First-principles data

- BaZrN2 in P4/nmm: LDA (VWN) calculated minimum vertical band gap 0.994 eV; vs lab value: smallest direct gap = 1.99 eV (298 K, diffuse reflectance)
- Co<sub>4</sub>Ti<sub>3</sub>Al in No. 229: PBEsol+SOC net magnetic moment μ 0.3 μB per atom
- Ca<sub>3</sub>GaO in No. 221, under biaxial strain of +1.6% in the (001) plane: DFT (LDA) (remark: doubtful: the k-mesh, or the interpolation on it, may be too coarse) V/N 21 Å3/atom
- In<sub>2</sub>AlGaNAs<sub>3</sub> in No. 8: SevenNet-0+D3(BJ) (machine-learned potential) lowest q = 0 optical phonon frequency ν<sub>opt</sub> (minus sign if imaginary) 53.59 cm⁻¹